First-principles data

Calculations on rock salt barium monotelluride (Fm-3m) with HSEsol yield a cell volume per atom of 42.2 Å^3/atom. As measured, BaTe (Fm-3m) has a volume of 42.62 Å³/atom (diffraction).
Calculations on K2NaCoI6 (Fm-3m) (non-spin-polarized) with r2SCAN yield a cell volume per atom of 37.5 Å^3/atom.
Calculations on ordered K1.5Na0.5P3 (F222) with r2SCAN+rVV10 yield a cell volume per atom of 26.2 Å^3/atom.
With r2SCAN, we obtain for Cr3Zn2C (P-3m1) a cell volume per atom of 12.6 Å^3/atom.
With r2SCAN+rVV10, we obtain for RbTaO3 (R3m) a cell volume per atom of 13.1 Å^3/atom. Measurements on RbTaO3 (C2/m) find a volume of 16.53 Å³/atom (diffraction).
With r2SCAN+rVV10, we obtain for wurtz-stannite Li2CdSnS4 a cell volume per atom of 22.4 Å^3/atom. When Li2CdSnS4 (Pmn21) is measured, the volume is 22.48 Å³/atom (296 K, diffraction).
Calculations on RbPbLu4Te4 (R-3m) with r2SCAN yield a cell volume per atom of 31.6 Å^3/atom.
With r2SCAN, we obtain for LiNiSbO4 (Imma) a cell volume per atom of 11.1 Å^3/atom.
With r2SCAN+U, we obtain for LiFeSi2O6 (P21) a cell volume per atom of 26.3 Å^3/atom. When LiFeSi2O6 (C2/c) is measured, the volume is 10.39 Å³/atom (diffraction).
Calculations on ordered BaMg0.5Hg1.5Bi2 (P-4m2) with r2SCAN+rVV10 yield a cell volume per atom of 32.1 Å^3/atom.
Calculations on PbMg2I6 (P-31m) with HSE06+D3 yield a cell volume per atom of 35.5 Å^3/atom.
Calculations on Sr2SbI (R-3m) with PBE yield a cell volume per atom of 40.8 Å^3/atom.